Computed values

crystal  symmetry  case  method  remark  result  lab value
InTi4N5  P2/m  -  r²SCAN  -  V/N 11.8 Å³ per atom  -
Zr2PtSb4  Cmcm  -  r2SCAN+rVV10  -  V/N 22.7 Å³ per atom  -
In3SbS4  R-3m  -  r2SCAN+rVV10  -  V/N 23.9 Å³ per atom  -
KCN  Cc  -  r²SCAN  -  clamped-ion permittivity ε_∞ computed with the r2SCAN functional 2.02  -
Cu2HgRuSe4  P2_1/m  -  r2SCAN+rVV10  the magnetic order is undecided  magnetic moment per atom 0.00 μB per atom  -
CaRu2O5  P2_1/c  -  r²SCAN  the magnetic order is undecided  largest atom-resolved magnetic moment 1.14 μB; saturation magnetization 0.21 T; absolute value of the spin polarization at E_F 79 %  -
PaMnCoSi2  P4/nmm  (103) surface  r²SCAN  -  surface energy γ 1.79 J m-2  -
SrO2  Cmmm  -  r²SCAN  -  formation energy -1.97 eV/atom  SrO2 (I4/mmm): formation enthalpy -156.4 kcal/mol (single crystal, 298 K)
Zn2Ni2O5  Cm  -  r2SCAN+U  the magnetic order is undecided  magnetic moment per atom 0.22 μB per atom  -
Ba5GeN2  P2_1/m  -  r²SCAN  the magnetic order is undecided  magnetic moment per atom 0.06 μB per atom  -
CaMnTiN3  Pnma  -  r²SCAN  -  V/N 11.6 Å³ per atom  -
Mn2VTe5  P-1  -  r2SCAN+rVV10  -  volumetric mass density 6.06 g/cm3; energy relative to competing phases 107 meV per atom; cohesive energy per atom 3.44 eV/atom; DOS at E_F 0.37 per eV per atom  -
RhPtZn2  Fm-3m  -  r²SCAN  -  reaction energy for release of solid zinc 1.05 eV per Zn atom; first-step mass loss due to Zn release 15.2 %  -
FePd2Te2  P2_1/m  (001) surface plane  r²SCAN  -  surface energy γ 0.20 J m-2  -
AlWO5  Pc  -  r2SCAN+rVV10  -  largest atom-resolved magnetic moment 0.56 μB; saturation magnetization 0.00 T; energy change from FM to the most stable non-FM ordering -5 meV per magnetic atom  -
Mo3Ge2  P-1  -  r²SCAN  -  formation energy -0.07 eV/atom  -
Sn3O5  P2/m  -  r2SCAN+rVV10  -  magnetic moment per atom 0.00 μB per atom  -
LaCr3  I4/mmm  -  r²SCAN  -  magnetic moment per atom 0.00 μB per atom  -
Mg2SiO4  Imma  -  r²SCAN  -  V/N 9.6 Å³ per atom  Mg2SiO4 (Pnma): volume 10.37 Å³/atom (diffraction)
Ni3Fe6TeO15  R3  -  r2SCAN+U  -  V/N 10.3 Å³ per atom  -
Fe2NbSb  P21/c  -  r2SCAN+rVV10  -  magnetic moment per atom 0.00 μB per atom  -
Co2RhSi  P-3m1  -  r²SCAN  -  formation energy -0.39 eV/atom  -
ScCoGe  Pnma  -  r²SCAN  -  formation energy -0.69 eV/atom  -
Ga2Ge7  P-3m1  -  r²SCAN  -  volumetric mass density 5.40 g/cm3; energy relative to competing phases 20 meV per atom; cohesive energy per atom 3.63 eV/atom; DOS at E_F 0.07 per eV per atom  -